Simulation summary

Q: What does r2SCAN shifted to the HSE06 gap give for rhombohedral Bi₂Ga₁₂O₂₇Sr₆ (space group R3, rhombohedral)?
A: The refractive index at 589 nm (E ⊥ c) is 1.86 and the c-axis refractive index at 589 nm is 1.87.

In the lab, MgH2 (alpha, rutile type, P42/mnm) shows a refractive index of 1.95 (at 589.3 nm, in the basal plane, optical measurement) and a refractive index of 1.96 (at 589.3 nm, along c, optical measurement).
Task: estimate the r2SCAN shifted to the HSE06 gap result for cotunnite-type magnesium dihydride.
Answer: a-axis refractive index at 589 nm 2.26, n_b(589 nm) 2.24 and c-axis refractive index at 589 nm 2.26